Computed values

Within SevenNet-l3i5 (machine-learned potential), BCT-zinc monoxide (pressure: 1.5 GPa) (remark: without LO-TO splitting) is found to have a maximum zone-center phonon frequency (no LO-TO splitting) of 550 1/cm. Experimentally, ZnO (P63mc) at ambient pressure has a highest zone-centre phonon of 551.7 cm⁻¹ (single crystal, 10 K, inelastic neutron scattering). Within DFT-LDA, NaMgP [No. 186] (under biaxial strain of +2.25% in the (0001) plane, other dimensions fixed) (remark: without LO-TO splitting) is found to have a maximum zone-center phonon frequency (no LO-TO splitting) of 342 1/cm. R8 elemental silicon was studied in DFT (PBEsol) (remark: without LO-TO splitting), where its maximum zone-center phonon frequency (no LO-TO splitting) equals 485 1/cm. In experiments on Si (diamond, Fd-3m), the highest zone-centre phonon is 519.5 cm⁻¹ (Raman). Within GFN1-xTB (tight binding), W₃HfS₈ [No. 187] (remark: without LO-TO splitting) is found to have a maximum zone-center phonon frequency (no LO-TO splitting) of 425 1/cm. Al₂PAs [No. 115] was studied in DFT (PBE) (remark: without LO-TO splitting), where its maximum zone-center phonon frequency (no LO-TO splitting) equals 403 1/cm. Within DFT (PBEsol), SnSi3Ge4 [P-43m] (remark: without LO-TO splitting) is found to have a maximum zone-center phonon frequency (no LO-TO splitting) of 385 1/cm. Mg2Zn3S4Se [R3m] was studied in PET-OMat-S (machine-learned potential) (remark: without LO-TO splitting), where its maximum zone-center phonon frequency (no LO-TO splitting) equals 390 1/cm. Within PET-OMat-S (machine-learned potential), Mg4As2Te [P-6m2] (remark: without LO-TO splitting) is found to have a maximum zone-center phonon frequency (no LO-TO splitting) of 412 1/cm. Sc₂CuSiN₄ [No. 187] was studied in PET-OMat-S (machine-learned potential) (remark: without LO-TO splitting), where its maximum zone-center phonon frequency (no LO-TO splitting) equals 630 1/cm. Within PET-OMAD-S (machine-learned potential), PbAl₂HfO₆ [No. 123] (pressure: 6 GPa) (remark: without LO-TO splitting) is found to have a maximum zone-center phonon frequency (no LO-TO splitting) of 872 1/cm. Within PET-OMat-S+D3(BJ) (machine-learned potential), K2PtCl6-type rubidium hexachlorohafnate (remark: without LO-TO splitting) is found to have a maximum zone-center phonon frequency (no LO-TO splitting) of 330 1/cm. Within DFT (PBEsol), Ge₅Si [No. 44] (-1% strain applied along the [100] axis) (remark: without LO-TO splitting) is found to have a maximum zone-center phonon frequency (no LO-TO splitting) of 391 1/cm. GeSi₃O₈ [No. 65] (under biaxial strain of +3% in the (010) plane, other dimensions fixed) was studied in rigid-ion Morse (force field) (remark: without LO-TO splitting), where its maximum zone-center phonon frequency (no LO-TO splitting) equals 956 1/cm. Sc₂O₃ (scandium sesquioxide) [No. 167] (+1% strain applied along the [0001] axis) was studied in DFT (PBEsol) (remark: without LO-TO splitting), where its maximum zone-center phonon frequency (no LO-TO splitting) equals 636 1/cm. In experiments on unstrained Sc2O3 (Ia-3), the highest zone-centre phonon is 669 cm⁻¹ (powder, Raman). WTa₂Ge₂Si₄ [No. 5] was studied in MACE-MPA-0 (machine-learned potential) (remark: without LO-TO splitting), where its maximum zone-center phonon frequency (no LO-TO splitting) equals 357 1/cm. Within PET-OMAD-S+D3(BJ) (machine-learned potential), BaZrO3 [P4mm] (at 8 GPa) (remark: without LO-TO splitting) is found to have a maximum zone-center phonon frequency (no LO-TO splitting) of 573 1/cm. As measured, BaZrO3 (cubic perovskite, Pm-3m) at ambient pressure has a highest zone-centre phonon of 516 cm⁻¹ (single crystal, infrared reflectivity with Kramers-Kronig analysis). Within PET-MAD-S 1.6 (machine-learned potential), HfZrTiN₃ [No. 156] (remark: without LO-TO splitting) is found to have a maximum zone-center phonon frequency (no LO-TO splitting) of 540 1/cm. Within DFT (PBEsol), HfVN2 [P4/mmm] (remark: without LO-TO splitting) is found to have a maximum zone-center phonon frequency (no LO-TO splitting) of 578 1/cm. GeSiO₄ [No. 65] (+1.6% strain applied along the [100] axis) was studied in DFT (PBEsol) (remark: without LO-TO splitting), where its maximum zone-center phonon frequency (no LO-TO splitting) equals 858 1/cm. InGaAlP₃ [No. 8] was studied in MACE-MPA-0 (machine-learned potential) (remark: without LO-TO splitting), where its maximum zone-center phonon frequency (no LO-TO splitting) equals 404 1/cm. Within SevenNet-0 (machine-learned potential), Mg₂SnSiN₄ [No. 82] (remark: without LO-TO splitting) is found to have a maximum zone-center phonon frequency (no LO-TO splitting) of 771 1/cm. BAlP₂ [No. 115] (sheared by +3% between the [110] and [001] axes) was studied in DFT (PBEsol) (remark: without LO-TO splitting), where its maximum zone-center phonon frequency (no LO-TO splitting) equals 669 1/cm. Within Tersoff (force field), SiGe [No. 156] (-0.75% strain applied along the [0001] axis) (remark: without LO-TO splitting) is found to have a maximum zone-center phonon frequency (no LO-TO splitting) of 522 1/cm. In experiments on Si0.5Ge0.5 (diamond-type random alloy, Fd-3m), the highest zone-centre phonon is 490 cm⁻¹ (film, 300 K, Raman scattering). Within DFT (PBE), ErS [Fm-3m] (remark: not the ground state; without LO-TO splitting) is found to have a maximum zone-center phonon frequency (no LO-TO splitting) of 242 1/cm.